## Mg$_2$Ag$_2$AsP (P4mm, no. 99), 1 + 1 superlattice
DFT-PBEsol results
volume: 18.0 Å³ per atom

## YLuNi4Sb2 (P-3m1), 2 + 2 superlattice
DFT-PBEsol results
volume: 16.7 Å³ per atom

## Ca$_2$Sn$_2$AsP (P4mm, no. 99)
DFT (LDA) results
volume: 24.9 Å³ per atom

## GaAlO$_2$ (R-3m, no. 166)
SevenNet-l3i5 (machine-learned potential) results
volume: 11.3 Å³ per atom

## ScWFe (Imma, no. 74)
DFT-r2SCAN results
remark: doubtful
volume: 16.3 Å³ per atom

## LaYCd6 (P4/mmm), 3 + 3 superlattice
PET-OMAD-S (machine-learned potential) results
volume: 23.3 Å³ per atom

## Mo$_2$CoNi (I4/mmm, no. 139)
DFT-r2SCAN results
volume: 13.0 Å³ per atom

## Ni$_6$SiGe (Fm-3m, no. 225), 1 + 1 superlattice
DFT-r2SCAN results
volume: 10.7 Å³ per atom

## Mg$_2$Cd$_4$S$_4$TeSe (Cm, no. 8)
MACE-MPA-0 (machine-learned potential) results
volume: 27.6 Å³ per atom

## CsKAgF$_5$ (Pmmm, no. 47), 3 + 3 superlattice
DFT-r2SCAN results
volume: 20.1 Å³ per atom

## Co2Pt (Pnma)
SevenNet-0 (machine-learned potential) results
volume: 12.7 Å³ per atom

## GeSc$_2$S$_2$Te$_2$ (Imm2, no. 44)
PET-MAD-S 1.6 (machine-learned potential) results
volume: 25.2 Å³ per atom

## Ti$_2$Ni$_3$ (Cmcm, no. 63)
DFT-PBEsol results
volume: 12.4 Å³ per atom

## Rb2AgCuTe2 (P-6m2, hexagonal)
DFT-r2SCAN results
volume: 33.0 Å³ per atom

## ZrTiGaC (Pm, no. 6), 2 + 2 superlattice
DFT-r2SCAN results
volume: 15.3 Å³ per atom

## TiPd2Al (P63/mmc)
DFT-PBEsol results
volume: 15.6 Å³ per atom

## UBiTe (P4/nmm, no. 129)
DFT-PBEsol results
volume: 28.1 Å³ per atom

## PdAu (Pm-3m, no. 221), 1 + 1 superlattice
EAM (force field) results
volume: 16.1 Å³ per atom

## SnSi$_2$Ge$_2$C (Pm, no. 6), 1 + 1 superlattice
DFT-PBEsol results
volume: 19.0 Å³ per atom

## Fe$_2$Pt$_2$NiAuCu$_2$ (P-4m2, no. 115), 2 + 2 superlattice
DFT (LDA) results
volume: 12.7 Å³ per atom

## Be4IrAl (F-43m)
DFT-r2SCAN results
volume: 9.4 Å³ per atom

## Pd$_2$AgZn (P4/mmm, no. 123)
HSE12s results
volume: 15.3 Å³ per atom

## rocksalt VN
LAK results
volume: 8.9 Å³ per atom
experiment: volume 8.82 Å³/atom (293 K, diffraction)

## Nb$_4$FeCu (P4/nbm, no. 125), 1 + 1 superlattice
DFT-PBEsol results
volume: 15.4 Å³ per atom

## TaWS$_4$ (R3m, no. 160), 1 + 1 superlattice
DFT (LDA) results
volume: 17.2 Å³ per atom

## NaTbSe$_2$ (R-3m, no. 166)
PET-OMat-S (machine-learned potential) results
volume: 26.3 Å³ per atom

## Nb$_2$NiPt (Pmm2, no. 25), 1 + 1 superlattice
TM results
volume: 15.1 Å³ per atom

## Mg$_2$YLuAu$_4$Zn$_4$ (P2/m, no. 10), 1 + 1 superlattice
DFT-r2SCAN results
volume: 18.6 Å³ per atom

## Mn2FeCo (C2/m), 2 + 2 superlattice
MACE-MPA-0 (machine-learned potential) results
volume: 10.6 Å³ per atom

## Ni2Al3 (I4/mmm)
PET-OMat-S (machine-learned potential) results
volume: 12.8 Å³ per atom

## MnWO4 (P2/c)
DFT-PBEsol results
remark: not the ground state
volume: 11.2 Å³ per atom
experiment: volume 11.53 Å³/atom (diffraction)

## B2 NiMn
DFT-HSE06 results
volume: 13.0 Å³ per atom
experiment: volume 13.23 Å³/atom (diffraction)